DFT results

Within GGA-PBE, Pb1 Se2 Sn1 (R-3m) is found to have a volume per atom of 28.8 Å^3/atom.
Within GGA-PBEsol, Lu1 O6 Y3 (R3) (+2.4% biaxial strain in the (0001) plane) is found to have an average electron effective mass of 0.45 m0.
Within GGA-PBEsol, Al2 As1 P1 (R3m) (-3.6% biaxial strain in the (11-20) plane) is found to have a static dielectric constant κ of 10.9.
CaF2-type nickel disilicide was studied in PET-MAD-S 1.6 (machine-learned potential), where its compression modulus equals 167 GPa.
Within MACE-MPA-0 (machine-learned potential), Ca2 Hf1 O6 Pb1 (P4/mmm) is found to have a heat of formation of -2.49 eV/atom.
Sc3Ta3Al2N2 (Amm2) (+2% uniaxial strain along [100]) was studied in MACE-MPA-0 (machine-learned potential), where its E(ε) − E(0) equals 2.873 meV/atom and its axial stress under uniaxial loading (tensile positive) equals 2.910 GPa.
O4 Sb1 Sc1 (Cmmm) (+5.4% shear strain between [001] and [010]) was studied in PET-OMat-S (machine-learned potential), where its E(ε) − E(0) equals 8.102 meV/atom and its shearing stress (τ) equals 3.866 GPa.
Experiment gives unstrained LiOH (P4/nmm) a volume of 9.08 Å³/atom (diffraction). Within r2SCAN+D4, LiOH (P4/nmm) (+2% biaxial strain in the (001) plane) is found to have a volume per atom of 8.7 Å^3/atom.
In the lab, CrF2 (distorted rutile, P21/c) shows an ordered moment of 4 μB (for Cr). chromium(II) fluoride (P42/mnm) was studied in GGA-PBE (remark: not the ground state), where its DOS within ~0.2 eV of E_F equals 0.457 states/eV per atom and its highest spin magnetic moment among all atomic sites equals 3.647 μ_B.
Within r2SCAN+D3(BJ), MgGeAs2 (Pna21) is found to have a volume per atom of 24.3 Å^3/atom.
Ba2 O6 Sn1 Ti1 (Fm-3m) (+0.8% biaxial strain in the (001) plane) was studied in GGA-PBE, where its E(ε) − E(0) equals 1.596 meV/atom and its mean in-plane stress σ_∥ (positive = tensile) equals 2.213 GPa.
Measurements on unstrained GaN (cubic, F-43m) find a band gap of 3.3 eV. zinc-blende gallium nitride (F-43m) (+2.4% uniaxial strain along [001]) was studied in GGA-PBEsol, where its calculated electronic band gap equals 1.40 eV.
Ca2TiPtO6 (C2/m) was studied in MACE-MPA-0+D3(BJ) (machine-learned potential), where its softest optical mode frequency at q = 0 (negative if unstable) equals -177.4 cm^-1.
Within r2SCAN+D3(BJ), O6 Sn5 Zn1 (Pmm2) (+2% uniaxial strain along [010], other dimensions held) is found to have an average nearest-neighbor distance of 2.146 Å, a minimum first-shell distance around Zn of 1.977 Å and a first-shell Zn bond distance (max.) of 2.036 Å.
Within r2SCAN+rVV10, Ge1 O4 Sn3 (P4mm) (remark: doubtful) is found to have a reciprocal of the direction-averaged inverse hole effective mass of 1.957 m0.
sodium orthostannate (P-1) was studied in GGA-PBE, where its ρ equals 3.255 g/cm^3, its average nearest-neighbor distance equals 2.154 Å, its length of lattice vector a equals 5.950 Å, its lattice parameter b equals 5.963 Å, its cell length c equals 8.970 Å and its Na-site bond distance averaged over the first neighbor shell equals 2.459 Å.
C1 Si3 (P3m1) was studied in GFN1-xTB (tight binding), where its compression modulus equals 115 GPa.
Within HSEsol, HZO (Cmmm) is found to have a calculated smallest direct gap of 5.210 eV.
A sheet of ZrNBr was studied in optB88-vdW, where its VBM depth below vacuum equals 6.55 eV.
Within revPBE, Ge5 N8 Si1 (R-3m) is found to have a reciprocal of the direction-averaged inverse hole effective mass of 0.781 m0.
Within GGA-PBEsol, Hf2 La1 O7 Sc1 (C2) (+0.8% uniaxial strain along [010]) is found to have a calculated electronic band gap of 4.12 eV.
Within GGA-PBE, ZrSi4Ge5 (I-4m2) is found to have a heat of formation of 0.15 eV/atom.
A sheet of Bi2Ga2SeS3Te2 was studied in GGA-PBEsol (remark: doubtful), where its electron affinity (EA) equals 4.88 eV.
Hf1 N2 Ti1 (Pmmn) (+0.75% biaxial strain in the (001) plane) was studied in WC, where its DOS within ~0.2 eV of E_F equals 0.376 states/eV per atom.
In the lab, Sn (β-Sn, I41/amd) shows a highest zone-centre phonon of 126.6 cm⁻¹ (Γ5 mode, zero-pressure value of fit to pressure data, Raman spectroscopy). Within PBE+D3(BJ), lonsdaleite-type tin (remark: without LO-TO splitting) is found to have a highest Γ-point phonon frequency of 188 cm^-1.
Co1 Fe1 Mn1 Pd1 (Pmm2) (on the lattice of MnFeCoNi) was studied in SCAN, where its DOS within ~0.4 eV of E_F equals 0.705 states/eV per atom, its spin polarization around the Fermi energy equals -2.14 % and its highest spin magnetic moment among all atomic sites equals 3.121 μ_B.
Within WC, a 2D sheet of gallium telluride (+1.5% biaxial strain in its plane) is found to have a calculated smallest direct gap of 1.629 eV.
Mo3 S8 W1 (Imm2) (+0.75% uniaxial strain along [100]) was studied in PET-OMat-S+D3(BJ) (machine-learned potential), where its E(ε) − E(0) equals 0.622 meV/atom and its axial stress under uniaxial loading (tensile positive) equals 1.486 GPa.
As measured, Ag2PdO2 (Immm) at ambient pressure has a volume of 13.56 Å³/atom (diffraction). Ag2PdO2 (Immm) (at 4 GPa) was studied in r²SCAN, where its volume per atom equals 13.2 Å^3/atom.
4H-SiC (P63mc) (-3% uniaxial strain along [0001], other dimensions held) was studied in GGA-PBEsol, where its E(ε) − E(0) equals 16.71 meV/atom and its axial stress under uniaxial loading (tensile positive) equals -17.35 GPa.
B2 In1 P3 (Fmm2) was studied in rev-vdW-DF2 (remark: doubtful), where its DOS within ~0.2 eV of E_F equals 0.083 states/eV per atom.
Within GGA-PBEsol, Ag5 I2 P1 S4 (Amm2) (-1% biaxial strain in the (001) plane) is found to have a volume per atom of 22.9 Å^3/atom.